Computed values

Compound	Symmetry	System	Method	Remark	Result	measured
SnAg3Sr4	Pmm2	biaxial ε∥ = +3%, (001) plane	DFT (PBEsol)	doubtful	strain-induced change in total energy 8.615 meV atom⁻¹	-
PdZrSb	Pnma	-	DFT (r2SCAN)	-	volume 19.7 A^3/atom	volume = 19.17 Å³/atom (diffraction)
C5H6IN3O2	P212121	-	r2SCAN+D3(BJ)	-	longest O bond length in the first coordination shell 1.231 Å	-
Mg3Zn3S2Se4	P3m1	at 1 GPa	DFT (r2SCAN)	-	volume 22.9 A^3/atom	-
Ni4Pd4Fe	C2/m	-	DFT (r2SCAN)	-	theoretical bandgap 0.00 eV	-
VZr4C3N2	R-3m	-	vdW-DF-C09	-	average DOS within approximately ±0.2 eV of the Fermi level 0.267 states/eV per atom	-
In3Cu2Ti3	P-62m	-	DFT (PBEsol)	-	average DOS within approximately ±0.2 eV of the Fermi level 0.916 states/eV per atom; largest local magnetic moment (spin contribution) 0.014 μ_B	-
HP1-silicon disulfide	P21/c	-	r2SCAN+D3(BJ)	-	theoretical lowest direct band-gap energy E_dir 3.627 eV	-
InB4P4Sb	R3m	-	DFT (r2SCAN)	-	volume 15.5 A^3/atom	-
In2RuZr6	P-62m	-	OFR2	-	formation energy -0.34 eV per atom	-
Cu5AgNi	R3m	biaxial ε∥ = +2%, (0001) plane	hybrid DFT (HSE06)	-	volume 12.9 A^3/atom	-
CrSeS	P3m1	-	rev-vdW-DF2	-	magnetization M 0.71 Bohr magnetons per atom	-
Cu6YLaCa	P6/mmm	-	DFT (PBEsol)	-	density 6.402 g/cm3; mean nearest-neighbor separation 2.624 Å; a 7.300 Å; lattice constant c 7.297 Å; average nearest-neighbor distance at the 12-coordinate Y site 3.027 Å	-
Mg3YLu2Co2Au	Amm2	-	PET-OMat-S (machine-learned potential)	-	polycrystalline shear modulus in the Voigt-Reuss-Hill approximation 27.50 GPa; E_Hill 72.91 GPa; ν (Hill average) 0.326; polycrystalline longitudinal sound velocity 3.757 km s⁻¹; transverse wave speed cT in a polycrystalline solid 1.910 km s⁻¹; Debye temperature ΘD from the average sound velocity 233.9 K	-
Be2HgZn2Se5	R3m	-	DFT (PBEsol)	-	volume 21.4 A^3/atom	-
C10H6S2	P-1	-	PET-OMAD-S+D3(BJ) (machine-learned potential)	-	volume 10.5 A^3/atom	volume = 11.80 Å³/atom (298 K, diffraction)
In4CoMn3	P4/mmm	-	DFT (r2SCAN)	-	magnetization M 1.50 Bohr magnetons per atom	-
AlGa2N2P	Imm2	-	MACE-MPA-0 (machine-learned potential)	-	formation energy -0.51 eV per atom	-
LiGe6	Cmcm	-	DFT (PBEsol)	-	formation energy 0.03 eV per atom	-
TaAg3SSe3	R3m	+2% equibiaxial strain in (11-20), other strain components zero	DFT (r2SCAN)	-	conduction-band effective mass 0.49 m_0	-
AcCsSe2	P63/mmc	-	DFT (PBEsol)	-	polycrystalline shear modulus in the Voigt-Reuss-Hill approximation 16.88 GPa; E_Hill 43.02 GPa; elastic stiffness c11 56.36 GPa; elastic stiffness c12 22.01 GPa; elastic stiffness c13 19.80 GPa	-
Ir4Fe	C2/m	-	PET-OMat-S (machine-learned potential)	-	formation energy -0.05 eV per atom	-
Ca2Pt2Hg	Immm	-	PET-OMat-S (machine-learned potential)	-	formation energy -0.81 eV per atom	-
PbMo3O8	Immm	-	DFT (PBEsol)	-	average DOS within approximately ±0.4 eV of the Fermi level 0.509 states/eV per atom; electron spin polarization in an energy window around EF 9.56 %; largest local magnetic moment (spin contribution) 0.780 μ_B	-